{"formula": "AlIn₃P₃Sb", "sg": "R3m", "xc": "r2SCAN+D3(BJ)", "electron band mass [m₀]": 0.12}
{"formula": "Al₂Cd₃ZnSr₂Si₂", "sg": "C2", "xc": "r²SCAN", "a-axis length [Å]": 6.304, "length of lattice vector b [Å]": 11.24, "c [Å]": 6.301, "crystal density [g/cm³]": 5.117, "average nearest-neighbor distance [Å]": 2.739, "conventional-cell β [°]": 90.03}
{"formula": "Lu₃LaSe₄F₄", "sg": "Imm2", "xc": "r²SCAN", "m_h* (harmonic average over directions) [m₀]": 0.730, "max. Γ phonon freq. (computed cell) [cm-1]": 481.1}
{"formula": "HgBe3S2Se2", "sg": "Pmm2", "case": "+1.6% biaxial strain in the (001) plane", "xc": "r²SCAN", "atomic volume [Å3/atom]": 19}
{"formula": "BiGaMg₂O₆", "sg": "R3", "xc": "PBEsol+U+SOC", "calculated direct gap E_g,dir [eV]": 1.538}
{"formula": "SrCd", "sg": "Pm-3m", "xc": "GGA-PBEsol", "elastic stiffness c44 [GPa]": 23.48, "Hill-averaged Poisson ratio": 0.241, "polycrystalline longitudinal sound velocity [km s⁻¹]": 3.150, "polycrystalline shear wave velocity [km s⁻¹]": 1.839, "θ_D from elastic constants [K]": 192.5}
{"formula": "CsKLi2Se2", "sg": "P4mm", "xc": "GGA-PBEsol", "θ_D from elastic constants [K]": 200.6}
{"formula": "CuPtHf₄", "sg": "P4/mmm", "xc": "SevenNet-0 (machine-learned potential)", "heat of formation [eV/atom]": -0.4}
{"formula": "SnInCu₁₀", "sg": "C2/m", "case": "(010) in-plane biaxial strain of -2.4%", "xc": "HSE", "remark": "doubtful", "electronic DOS in a window of about ±0.4 eV centered on the Fermi energy [states/eV per atom]": 0.212}
{"formula": "GaMoTi₂", "sg": "Fm-3m", "xc": "MVS", "electronic DOS in a window of about ±0.2 eV centered on the Fermi energy [states/eV per atom]": 0.618, "avg. Fermi velocity v_F [10⁵ m/s]": 3.601}
{"formula": "Ta₂Se₃", "sg": "P2₁/m", "case": "(100) in-plane biaxial strain of -2.4%", "xc": "GGA-PBEsol", "remark": "without LO-TO splitting", "ω_max(Γ) [cm-1]": 293}
{"formula": "Mg₂NaRbP₂", "sg": "P4mm", "xc": "TPSS", "electron band mass [m₀]": 0.21}
{"formula": "Ga₃Cs₃SbAs₂H₃", "sg": "R3", "xc": "HSE", "crystal density [g/cm³]": 4.704, "average nearest-neighbor distance [Å]": 2.155, "a-axis length [Å]": 7.347, "c [Å]": 19.99, "mean separation ⟨d⟩ between antimony and its 3 closest neighbors [Å]": 2.710, "mean separation ⟨d⟩ between arsenic and its 3 closest neighbors [Å]": 2.518}
{"formula": "CdIn2SnO6", "sg": "R-3", "xc": "r²SCAN", "remark": "doubtful: two programs disagree under PBEsol", "m_h* (harmonic average over directions) [m₀]": 1.689}
{"formula": "AgAu", "sg": "Fd-3m", "xc": "HSE12", "remark": "doubtful", "electronic DOS in a window of about ±0.2 eV centered on the Fermi energy [states/eV per atom]": 0.248}
{"formula": "YInO3", "sg": "Pnma", "case": "at 4.5 GPa", "xc": "r²SCAN", "calculated E_g [eV]": 3.6, "measured": "YInO3 (P63cm) at ambient pressure: band gap = 3.8 eV (powder, diffuse reflectance edge)"}
{"formula": "NbAs", "sg": "I4₁md", "case": "(110) in-plane biaxial strain of -2%", "xc": "vdW-DF3-opt2", "remark": "without LO-TO splitting", "ω_max(Γ) [cm-1]": 299, "measured": "NbAs (I41md): highest zone-centre phonon = 268 cm⁻¹ (at room temperature, by Raman spectroscopy, on a single crystal)"}
{"formula": "Ba2Zn2AsSbF2", "sg": "P4mm", "case": "-0.5% uniaxial strain along [100]", "xc": "HSE", "atomic volume [Å3/atom]": 23}
{"formula": "AuBr", "sg": "Cmme", "xc": "rVV10", "lowest optical-branch frequency at the BZ center (negative for an imaginary mode) [cm-1]": 46.99}
{"formula": "NaRb2TlF6", "sg": "R-3", "case": "-2.25% biaxial strain in the (0001) plane", "xc": "GGA-PBEsol", "calculated E_g [eV]": 3.8}
{"formula": "NbTi₃CN₃", "sg": "P4/mmm", "xc": "HSE", "electronic DOS in a window of about ±0.2 eV centered on the Fermi energy [states/eV per atom]": 0.279}
{"formula": "CrPbF₆", "sg": "R-3m", "xc": "PBEsol+SOC", "net magnetic moment μ [μB/atom]": 0.2}
{"formula": "Al₂Co₃W", "sg": "P4/mmm", "case": "(001) in-plane biaxial strain of -1.5%", "xc": "HSE", "electronic DOS in a window of about ±0.2 eV centered on the Fermi energy [states/eV per atom]": 0.149, "total energy per atom referenced to zero strain [meV/atom]": 8.667, "avg. in-plane stress (+ = tension) [GPa]": -8.221}
{"formula": "Ag3AuTeSe", "sg": "Cm", "xc": "HSE06+D3(BJ)", "remark": "doubtful: it includes the strain energy of another functional's geometry", "formation energy referenced to the P4mm phases of Ag₄TeSe and Au₄TeSe [meV/atom]": -19.06}
{"formula": "Cd₅Se₄Te", "sg": "C2/m", "xc": "r²SCAN", "heat of formation [eV/atom]": -0.6}
{"formula": "CuRhTe₄", "sg": "P2/m", "xc": "GGA-PBEsol", "electronic DOS in a window of about ±0.2 eV centered on the Fermi energy [states/eV per atom]": 0.444, "G_VRH [GPa]": 27.37, "Young's modulus E in the Hill approximation [GPa]": 68.89, "Hill-averaged Poisson ratio": 0.259, "polycrystalline longitudinal sound velocity [km s⁻¹]": 3.261, "polycrystalline shear wave velocity [km s⁻¹]": 1.861}
{"formula": "Cu₅Ag", "sg": "P4/mmm", "case": "under an applied pressure of 10 GPa", "xc": "GGA-PBEsol", "atomic volume [Å3/atom]": 12}
{"formula": "CoSrO₆Br", "sg": "P312", "case": "ε_[0001] = -1%, uniaxial", "xc": "DD-RSH-CAM", "calculated direct gap E_g,dir [eV]": 4.943}
{"formula": "SnMgPbS₃", "sg": "Imm2", "xc": "r²SCAN", "lowest optical-branch frequency at the BZ center (negative for an imaginary mode) [cm-1]": -94.75}
{"formula": "Bi₂CuNi", "sg": "P-3m1", "xc": "r²SCAN", "atomic volume [Å3/atom]": 20}
{"formula": "Zn₄Be₂S₂TeSe₃", "sg": "C2", "xc": "SevenNet-l3i5+D3(BJ) (machine-learned potential)", "bulk modulus B_0 [GPa]": 72}
{"formula": "RuW₇", "sg": "C2/m", "xc": "r2SCAN+SOC", "electronic DOS in a window of about ±0.2 eV centered on the Fermi energy [states/eV per atom]": 0.682}